Simulation summary

We ran DFT-PBEsol on hcp Pb (space group P63/mmc) and found that its elastic stiffness c13 is 31.09 GPa, its elastic stiffness c33 is 84.48 GPa, its elastic stiffness c44 is 10.32 GPa, its ν (Hill average) is 0.373, its v<sub>L</sub> (polycrystal) is 2.392 km/s and its transverse sound velocity v<sub>t</sub> of the polycrystalline aggregate is 1.076 km/s. As measured, Pb (Fm-3m) has a Poisson's ratio of 0.44 (polycrystal, 295 K), a longitudinal speed of sound of 2160 m/s, or 2.16 km/s (rolled) and a transverse speed of sound of 690 m/s (polycrystal, 293 K, isotropic, unbounded solid).
We ran DFT-PBEsol on Al<sub>4</sub>NP<sub>3</sub> (space group P3m1) and found that its elastic stiffness c13 is 59.21 GPa, its elastic stiffness c33 is 203.8 GPa, its elastic stiffness c44 is 38.23 GPa, its ν (Hill average) is 0.307, its estimated Vickers hardness (empirical correlation) is 6.548 GPa and its v<sub>L</sub> (polycrystal) is 7.866 km/s.
We ran SOGGA on Li<sub>2</sub>MgZnSb<sub>2</sub> (space group P-4m2) and found that its elastic stiffness c13 is 29.37 GPa, its elastic stiffness c33 is 73.78 GPa, its elastic stiffness c44 is 30.60 GPa, its ν (Hill average) is 0.245, its v<sub>L</sub> (polycrystal) is 4.299 km/s and its transverse sound velocity v<sub>t</sub> of the polycrystalline aggregate is 2.498 km/s.
When LuCuO<sub>2</sub> (space group P6<sub>3</sub>/mmc) is calculated with DFT-PBEsol, the elastic stiffness c13 is 102.5 GPa, the elastic stiffness c33 is 318.7 GPa, the elastic stiffness c44 is 13.90 GPa and the ν (Hill average) is 0.374.